First-principles data

Q: What does r²SCAN give for Cd4 S7 Se1 Zn4 (P3m1, #156)?
A: The mean atomic volume is 22.7 Å³/atom.

Q: What does PBEsol give for Cu1 Ir1 Ti1 Zn1 (F-43m, #216) (remark: without LO-TO splitting)?
A: The maximum zone-center phonon frequency (no LO-TO splitting) is 266 1/cm.

Q: What does PBEsol give for Hf1 Mg6 O8 (Fm-3m, #225)?
A: The bulk modulus B is 131 GPa.

Task: estimate the PBEsol result for Ca2 S5 W1 (C2, #5).
Answer: lowest zone-center optical phonon frequency (negative if imaginary) 58.15 1/cm

Task: estimate the HISS+SOC result for tantalum (Im-3m, #229) (-1% [001] uniaxial strain).
Answer: theoretical band gap 0.00 eV
Experiment gives unstrained Ta (Im-3m) a band gap of 0 eV (a metal, no gap).

Q: What does SOGGA give for C4 Mo1 Ti6 W1 (R3m, #160)?
A: The mean atomic volume is 12.5 Å³/atom.

Task: estimate the SevenNet-0 (machine-learned potential) result for Al1 Fe2 Ge1 (Fm-3m, #225).
Answer: mean atomic volume 11.7 Å³/atom

Task: estimate the WC result for Li1 Rb1 Se1 (P-6m2, #187).
Answer: conduction-band effective mass 0.26 m_e

Q: What does r²SCAN give for CaAg4Sb2 (R-3m)?
A: The near-Fermi-level density of states (DOS, window half-width ≈ 0.2 eV) is 0.139 states/eV per atom, the Hill-averaged shear modulus G_H is 15.78 GPa, the VRH-averaged elastic modulus E is 43.51 GPa, the C11 is 117.8 GPa, the C12 is 55.82 GPa and the C13 is 32.89 GPa.

Task: estimate the PET-MAD-S 1.6+D3(BJ) (machine-learned potential) result for As1 Ca2 I2 Mg2 P1 (P2/m, #10).
Answer: Debye temperature from elastic constants 284.6 K

Q: What does SCAN+rVV10 give for ordered Zr0.5Ti0.5N (C2/m, #12)?
A: The near-Fermi-level density of states (DOS, window half-width ≈ 0.4 eV) is 0.384 states/eV per atom.

Q: What does PBEsol give for Co2 Ga1 Y3 (P4/mmm, #123) (remark: without LO-TO splitting)?
A: The maximum zone-center phonon frequency (no LO-TO splitting) is 201 1/cm.